First-principles data

compound; space group; system; expt.; theory; remark; result
rutile tin dioxide; -; +0.75% biaxial strain in the (100) plane; unstrained SnO2 (rutile, P42/mnm): band gap = 3.7 eV (0 K); DFT (r2SCAN); -; calculated smallest direct gap 1.684 eV
Ga₃ZnY₃Ge₂; P6̄2m, hexagonal; -; -; hybrid DFT (HSE06); doubtful: it includes the strain energy of another functional's geometry; formation energy -0.70 eV/atom
Al₂ScYN₄; P2/m, monoclinic; +3.6% biaxial strain in the (001) plane; -; DFT (r2SCAN); -; volume 11.3 Å³/atom
MgNi₂Nb; P4/mmm, tetragonal; -; -; hybrid DFT (HSE06); -; calculated band gap 0.00 eV
ReB2; R-3m; +0.8% biaxial strain in the (10-10) plane; -; DFT-LDA; -; density of states within about 0.2 eV of the Fermi level 0.291 states/eV per atom
AlGa₂P₂As; P3̄m1, trigonal; at 4.5 GPa; -; DFT (r2SCAN); -; lowest optical phonon at the zone centre (negative if imaginary) 72.86 cm⁻¹
MnHfBa₂O₆; Fm3̄m, cubic; -; -; r2SCAN+rVV10; not the ground state; formation energy -3.19 eV/atom
Ni₅Ta; Cmmm, orthorhombic; -; -; EAM (force field); -; lowest optical phonon at the zone centre (negative if imaginary) 138.6 cm⁻¹
W₂CaSrO₈; I4̄, tetragonal; -; -; r2SCAN+D3(BJ); -; "mean electronic relative permittivity 3.501; long-wavelength refractive index (mean over directions) 1.871; birefringence (extraordinary less ordinary index) 0.011"
Cu₂Pt₃; R3̄m, rhombohedral; at 16 GPa; -; MEAM (force field); -; volume 13.2 Å³/atom
3R-NbS2; R3m; +1% biaxial strain in the (0001) plane; unstrained NbS2 (3-layer polytype, R3m): highest zone-centre phonon = 450 cm⁻¹ (Raman spectroscopy); GFN1-xTB (tight binding); "doubtful: it relaxed to a cell whose proportions differ from the given one's by over 8%; without LO-TO splitting"; highest zone-center phonon frequency 330 cm-1
spinel magnesium orthogermanate; -; -3% uniaxial strain along [001]; -; rigid-ion Morse (force field); -; lowest optical phonon at the zone centre (negative if imaginary) 192.7 cm⁻¹